{"compound": "orthorhombic WC (tungsten carbide)", "space_group": "No. 63", "system": "fixed WB cell", "method": "PET-MAD-S 1.6 (machine-learned potential)", "lowest ω_opt(Γ) (< 0 if imaginary) [1/cm]": 59.57}
{"compound": "NbAu", "space_group": "Cmme", "method": "PET-MAD-S 1.6 (machine-learned potential)", "lowest ω_opt(Γ) (< 0 if imaginary) [1/cm]": 27.37}
{"compound": "rhombohedral LaHI2", "space_group": "No. 160", "method": "rVV10", "lowest ω_opt(Γ) (< 0 if imaginary) [1/cm]": 69.49}
{"compound": "monoclinic sodium chromium titanium sulfide NaCrTiS4", "space_group": "No. 8", "system": "2.5 GPa", "method": "MACE-MPA-0 (machine-learned potential)", "lowest ω_opt(Γ) (< 0 if imaginary) [1/cm]": 82.92}
{"compound": "Sr2SnO4", "space_group": "P21/m", "system": "on the lattice of Sr2GeO4", "method": "DFT (r2SCAN)", "lowest ω_opt(Γ) (< 0 if imaginary) [1/cm]": -114.6, "relative permittivity ε_r (electronic contribution, averaged over directions)": 3.385, "long-wavelength refractive index n_∞ averaged over polarisation directions": 1.840}
{"compound": "χ-WCo3", "system": "uniaxial strain ∥ [0001]: -3%", "method": "DFT (PBEsol)", "lowest ω_opt(Γ) (< 0 if imaginary) [1/cm]": 107.8}
{"compound": "tetragonal intermetallic Ir2PtNi", "space_group": "No. 119", "method": "DFT (r2SCAN)", "lowest ω_opt(Γ) (< 0 if imaginary) [1/cm]": 139.3}
{"compound": "ScAl2N3", "space_group": "I-4m2", "method": "WC", "lowest ω_opt(Γ) (< 0 if imaginary) [1/cm]": 205.8}
{"compound": "tetragonal rubidium potassium cadmium oxide RbKCdO2", "space_group": "No. 107", "method": "DFT (PBEsol)", "lowest ω_opt(Γ) (< 0 if imaginary) [1/cm]": 64.52}
{"compound": "orthorhombic LuSi (lutetium monosilicide)", "space_group": "No. 63", "method": "DFT (r2SCAN)", "lowest ω_opt(Γ) (< 0 if imaginary) [1/cm]": 111.6}
{"compound": "CdI2-type hafnium disulphide", "system": "uniaxial strain ∥ [1-100]: +1.2%", "method": "r2SCAN+D3(BJ)", "lowest ω_opt(Γ) (< 0 if imaginary) [1/cm]": 155.8, "isotropic average of the lattice thermal conductivity tensor at 300 K [W/(m K)]": 13.53, "phonon thermal conductivity perpendicular to the c-axis at 300 K [W/(m K)]": 18.71, "κ_L,c(300 K) [W/(m K)]": 3.172, "lattice thermal conductivity (κ_xx + κ_yy + κ_zz)/3 at 300 K with one isotope per element [W/(m K)]": 13.63}
{"compound": "tetragonal Na2CdGeS4", "space_group": "No. 82", "method": "DFT (PBEsol)", "lowest ω_opt(Γ) (< 0 if imaginary) [1/cm]": 65.49, "relative permittivity ε_r (electronic contribution, averaged over directions)": 4.620, "long-wavelength refractive index n_∞ averaged over polarisation directions": 2.150, "Δn (n_e − n_o)": 0.022}
{"compound": "trigonal Hg4SSeTe2", "space_group": "No. 156", "method": "PET-OMAD-S (machine-learned potential)", "lowest ω_opt(Γ) (< 0 if imaginary) [1/cm]": 13.56}
{"compound": "monoclinic Al2Se2ClBr", "space_group": "No. 8", "method": "HSE06+D3", "lowest ω_opt(Γ) (< 0 if imaginary) [1/cm]": 39.82}
{"compound": "orthorhombic BeZn3SeTe3", "space_group": "No. 25", "method": "PET-OMat-S (machine-learned potential)", "lowest ω_opt(Γ) (< 0 if imaginary) [1/cm]": 48.09}
{"compound": "monoclinic ZrSe3 (zirconium triselenide)", "space_group": "No. 11", "system": "+3% (001) biaxial strain, out-of-plane dimension fixed", "method": "rVV10", "lowest ω_opt(Γ) (< 0 if imaginary) [1/cm]": 42.01}
{"compound": "tetragonal Si4C3Ge", "space_group": "No. 121", "method": "DFT (r2SCAN)", "lowest ω_opt(Γ) (< 0 if imaginary) [1/cm]": 226.2}
{"compound": "C40 CrSi2", "space_group": "P6222", "system": "at 15 GPa", "measured": "CrSi2 (P6222) at ambient pressure: thermal conductivity 6 W/(m K) (ceramic, 298 K, pressed and sintered), thermal conductivity 10.5 W/(m K) (single crystal, in the basal plane, 300 K, less the electrons' part), thermal conductivity 14.5 W/(m K) (single crystal, along c, 300 K, less the electrons' part)", "method": "DFT (PBEsol)", "lowest ω_opt(Γ) (< 0 if imaginary) [1/cm]": 212.5, "isotropic average of the lattice thermal conductivity tensor at 300 K [W/(m K)]": 36.70, "phonon thermal conductivity perpendicular to the c-axis at 300 K [W/(m K)]": 34.20, "κ_L,c(300 K) [W/(m K)]": 41.70, "lattice thermal conductivity (κ_xx + κ_yy + κ_zz)/3 at 300 K with one isotope per element [W/(m K)]": 39.19}
{"compound": "rhombohedral sodium scandium silver chloride NaScAg2Cl6", "space_group": "No. 146", "system": "+1.5% (0001) biaxial strain, out-of-plane dimension fixed", "method": "DFT (r2SCAN)", "lowest ω_opt(Γ) (< 0 if imaginary) [1/cm]": 32.47, "relative permittivity ε_r (electronic contribution, averaged over directions)": 3.361, "long-wavelength refractive index n_∞ averaged over polarisation directions": 1.833, "Δn (n_e − n_o)": -0.045}
{"compound": "D023 Pd3In", "system": "uniaxial strain ∥ [001]: -1%", "method": "DFT (r2SCAN)", "lowest ω_opt(Γ) (< 0 if imaginary) [1/cm]": 102.5}
{"compound": "Fr4Na4Te3Se", "space_group": "I4mm", "method": "DFT (PBEsol)", "lowest ω_opt(Γ) (< 0 if imaginary) [1/cm]": 28.41}
{"compound": "monoclinic HfWS2Se2", "space_group": "No. 12", "method": "r2SCAN+rVV10", "lowest ω_opt(Γ) (< 0 if imaginary) [1/cm]": 64.77}
{"compound": "Sc3Al2N5", "space_group": "R-3m", "system": "+2% biaxial strain in the (0001) plane", "method": "DFT (r2SCAN)", "lowest ω_opt(Γ) (< 0 if imaginary) [1/cm]": 119.0}
{"compound": "AlB2-type hafnium diboride", "space_group": "No. 191", "system": "+2.25% (10-10) biaxial strain, out-of-plane dimension fixed", "method": "PET-MAD-S 1.6 (machine-learned potential)", "lowest ω_opt(Γ) (< 0 if imaginary) [1/cm]": 385.1}
{"compound": "Cr8Al3B", "space_group": "P422", "method": "hybrid DFT (HSE06)", "lowest ω_opt(Γ) (< 0 if imaginary) [1/cm]": -78.50}
{"compound": "orthorhombic magnesium vanadium oxide MgVO3", "space_group": "No. 63", "system": "+0.8% equibiaxial strain in (100)", "method": "hybrid DFT (HSE06)", "lowest ω_opt(Γ) (< 0 if imaginary) [1/cm]": 106.7}
{"compound": "rhombohedral intermetallic Ta4Nb3", "space_group": "No. 166", "method": "DFT (PBEsol)", "lowest ω_opt(Γ) (< 0 if imaginary) [1/cm]": 79.95, "phonon contribution to the basal-plane electrical resistivity at 300 K [μΩ·cm]": 16.41, "phonon contribution to the c-axis resistivity at 300 K [μΩ·cm]": 16.67, "EPC constant λ": 1.038, "electron mean free path at 300 K [nm]": 3.069}
{"compound": "tetragonal Sr2Ca2P2S", "space_group": "No. 139", "method": "DFT (PBEsol)", "lowest ω_opt(Γ) (< 0 if imaginary) [1/cm]": -62.97}
{"compound": "tetragonal KAg2PTe4", "space_group": "No. 121", "method": "DFT (r2SCAN)", "lowest ω_opt(Γ) (< 0 if imaginary) [1/cm]": -27.96}
{"compound": "orthorhombic indium hafnium fluoride InHfF5", "space_group": "No. 44", "method": "DFT (r2SCAN)", "lowest ω_opt(Γ) (< 0 if imaginary) [1/cm]": 10.59, "relative permittivity ε_r (electronic contribution, averaged over directions)": 2.410, "long-wavelength refractive index n_∞ averaged over polarisation directions": 1.552}
{"compound": "Ti4NiAu", "space_group": "P4/mmm", "method": "DFT (PBEsol)", "lowest ω_opt(Γ) (< 0 if imaginary) [1/cm]": 84.25}
{"compound": "trigonal KGeSb", "space_group": "No. 156", "method": "DFT (r2SCAN)", "lowest ω_opt(Γ) (< 0 if imaginary) [1/cm]": 88.36, "isotropic average of the lattice thermal conductivity tensor at 300 K [W/(m K)]": 3.115, "phonon thermal conductivity perpendicular to the c-axis at 300 K [W/(m K)]": 3.495, "κ_L,c(300 K) [W/(m K)]": 2.355, "lattice thermal conductivity (κ_xx + κ_yy + κ_zz)/3 at 300 K with one isotope per element [W/(m K)]": 3.164}